DFT results

[HSE06] VReS4, sheet, -1% biaxial strain in its plane: VBM depth below vacuum = 6.12 eV
[PBEsol] B1 lead telluride, -1% biaxial strain parallel to (001): cell volume per atom = 32.8 Å3/atom [observed: unstrained PbTe (Fm-3m): volume = 33.36 Å³/atom (120 K, diffraction)]
[HSE06] indium vanadate (space group Cmmm, No. 65): computed E_g (direct) = 1.962 eV
[PBE] wurtzite aluminum arsenide, +1.5% strain applied along the [1-100] axis: computed electronic band gap = 1.53 eV [observed: unstrained AlAs (F-43m): band gap = 2.15 eV (300 K)]
[r2SCAN] Sr₂CoB₆O₁₂ (space group R-3, No. 148): largest on-site spin moment = 2.730 μB
[vdW-DF-cx] indium monoselenide, sheet, under an in-plane biaxial strain of -0.5%: E_strained − E_unstrained = 0.421 meV/atom, average in-plane stress σ_2D (+ tensile, − compressive) = -0.354 N/m
[PBEsol+D4] t-tellurium, -3% strain applied along the [1-100] axis: cell volume per atom = 30.5 Å3/atom [observed: unstrained Te (P3121): volume = 33.94 Å³/atom (diffraction)]
[PBE] Hf2ZrSiO8 (space group Cm): cell volume per atom = 13.0 Å3/atom
[rev-vdW-DF2] Ge₂Ti₂Te₅ (space group P-3m1, No. 164), +0.75% biaxial strain parallel to (11-20): density of states within about 0.2 eV of the Fermi energy = 0.730 states/eV per atom, E_strained − E_unstrained = 0.715 meV/atom, average in-plane normal stress (+ tensile, − compressive) = 0.621 GPa
[PBEsol] NiAg₂Cu₄ (space group I4mm, No. 107), -1.5% biaxial strain parallel to (001) (remark: doubtful): average in-plane normal stress (+ tensile, − compressive) = -0.403 GPa
[SevenNet-l3i5 (machine-learned potential)] ordered Zr₀.₅Ti₀.₅N (space group P-3m1, No. 164): cell volume per atom = 11.4 Å3/atom
[LDA] SrFeO₂ (space group P4/mmm, No. 123), AFM, alternating (110) planes: largest on-site spin moment = 1.605 μB [observed: SrFeO2 (P4/mmm): ordered moment = 3.6 μB (for Fe, 10 K, neutron powder diffraction)]
[MACE-MPA-0 (machine-learned potential)] Sc₂TiAlO₆ (space group P4/mmm, No. 123) (remark: without LO-TO splitting): highest phonon wavenumber at q = 0 (without LO–TO splitting) = 734 cm-1
[PBEsol] Sr2SnTiO6 (space group P4/mmm): cell volume per atom = 12.6 Å3/atom
[PBE+U] EuRh6Ge4 (space group P-6m2): heat of formation = -0.65 eV per atom
[LDA] NiAs-type SnCu (space group P63/mmc), +1% uniaxial strain along [0001]: cell volume per atom = 18.0 Å3/atom [observed: unstrained SnCu (P63/mmc): volume = 19.33 Å³/atom (diffraction)]
[PBEsol+D3(BJ)] ordered Si₁.₅Ge₁.₅N₄ (space group Pm, No. 6), +2.4% biaxial strain parallel to (001): computed electronic band gap = 2.71 eV
[WC] TiVMnFe (space group P4mm), at 5 GPa: computed electronic band gap = 0.00 eV
[LDA] TiVSiGe (space group Pmm2, No. 25): density of states within about 0.2 eV of the Fermi energy = 0.676 states/eV per atom
[PBEsol] SnGeSi2O8 (space group C2/m): transverse sound velocity v_t of the polycrystalline aggregate = 5.105 km s⁻¹, Debye temperature from elastic constants = 804.0 K
[r2SCAN] ordered In₀.₂Ga₀.₄Al₀.₄N (space group R3m, No. 160), -1.6% biaxial strain parallel to (11-20): cell parameter a = 3.179 angstrom, unit cell dimension c = 39.10 angstrom, crystal density = 5.435 g/cm3, average distance from each atom to its closest neighbor = 1.912 angstrom, shortest Al–X distance (X in the first shell) = 1.837 angstrom, first-shell Al bond distance (max.) = 1.943 angstrom
[MACE-MPA-0 (machine-learned potential)] zinc-blende CdTe (space group F-43m), on the lattice of HgTe: bulk modulus B_0 = 32 GPa [observed: unstrained CdTe (zincblende, F-43m): bulk modulus = 44.5 GPa]
[PET-OMAD-S (machine-learned potential)] rock-salt TiN (space group Fm-3m), +1.6% uniaxial strain along [111]: E_strained − E_unstrained = 2.595 meV/atom, uniaxial normal stress (compression negative) = 5.550 GPa
[r2SCAN] PbHgTe₂ (space group R-3m, No. 166), external pressure of 2 GPa: relative volume change = -3.897 %